Calculated properties

We ran HISS on L12 VCo3 and found that its volume is 10.2 Å³ per atom. Experiment gives VCo3 (P6/mmm) a volume of 11.21 Å³/atom (diffraction).

We ran DFT (PBEsol) on CsKIn2Cl6 (R3) and found that its volume is 31.4 Å³ per atom.

We ran DFT (PBEsol) on Mg2GeO4 (Imma, No. 74) and found that its volume is 10.3 Å³ per atom. In the lab, Mg2GeO4 (Fd-3m) shows a volume of 10.01 Å³/atom (diffraction).

When normal spinel MgAl2O4 (ε_[110] = +2%, uniaxial) is calculated with DFT (PBEsol), the volume is 9.6 Å³ per atom. When unstrained MgAl2O4 (Fd-3m) is measured, the volume is 9.87 Å³/atom (diffraction).

When TaW2Ru (F-43m) is calculated with DFT (PBEsol), the volume is 15.6 Å³ per atom.

When ordered Ga0.5Al0.5P0.75Sb0.25 (C2, No. 5) is calculated with DFT-LDA, the volume is 21.7 Å³ per atom.

We ran DFT (PBEsol) on MgPt5 (Cmmm) and found that its volume is 15.0 Å³ per atom.

We ran MACE-MPA-0 (machine-learned potential) on CdB2GeO6 (R-3, No. 148) and found that its volume is 10.1 Å³ per atom.

We ran DFT (r2SCAN) on Fe4SbAs (Imma) and found that its volume is 15.3 Å³ per atom.

When GaAlP2 (P-4m2) (+1% biaxial strain in the (001) plane) is calculated with GFN1-xTB (tight binding), the volume is 22.1 Å³ per atom.

We ran r2SCAN+SOC on Nb2TiSiC4 (P3m1, No. 156) (ε_[11-20] = +2.4%, uniaxial) and found that its volume is 13.0 Å³ per atom.

We ran PET-OMat-S (machine-learned potential) on Hf3Zn2In (P4/mmm, No. 123) (ε_[001] = -0.5%, uniaxial) and found that its volume is 19.3 Å³ per atom.

When CsCl-type VRu (-3% biaxial strain parallel to (111)) is calculated with rSCAN, the volume is 13.0 Å³ per atom. As measured, unstrained VRu (Pm-3m) has a volume of 13.37 Å³/atom (diffraction).

We ran vdW-DF2 on NiAu2CuSn2 (Immm, No. 71) (ε_[001] = +0.75%, uniaxial) and found that its volume is 21.3 Å³ per atom.

When Ba2MgF6 (I4/mmm, No. 139) is calculated with DFT (PBEsol), the volume is 14.6 Å³ per atom.

When ordered InAl0.5Ga0.5Se3 (P1, No. 1) is calculated with DFT (PBEsol), the volume is 26.6 Å³ per atom.

We ran AM05 on Mn2FeGa (P4/mmm) and found that its volume is 11.6 Å³ per atom.

We ran DFT (PBEsol) on BaMgAl3 (I-4m2, No. 119) (ε_[100] = -1%, uniaxial) and found that its volume is 24.3 Å³ per atom.

When TiTaZrAl5 (P4/mmm, No. 123) is calculated with hybrid DFT (HSE06), the volume is 16.7 Å³ per atom.

We ran PET-OMAD-S (machine-learned potential) on Sc2AlN3 (P2/m, No. 10) and found that its volume is 10.3 Å³ per atom.

When 1T-PdSe2 (ε_[0001] = +2%, uniaxial) is calculated with hybrid DFT (HSE06), the volume is 20.6 Å³ per atom. Experimentally, unstrained PdSe2 (Pbca) has a volume of 21.20 Å³/atom (diffraction).

When ScIn3GaN5 (R3m) (-1.5% biaxial strain in the (0001) plane) is calculated with HISS, the volume is 13.9 Å³ per atom.

When PtPdNi2Si2 (P4mm) (+1.6% uniaxial strain along [001]) is calculated with DFT-LDA, the volume is 12.3 Å³ per atom.

We ran DFT-LDA on pilsenite (Bi4Te3) and found that its volume is 33.0 Å³ per atom. Experiment gives Bi4Te3 (R-3m) a volume of 34.22 Å³/atom (diffraction).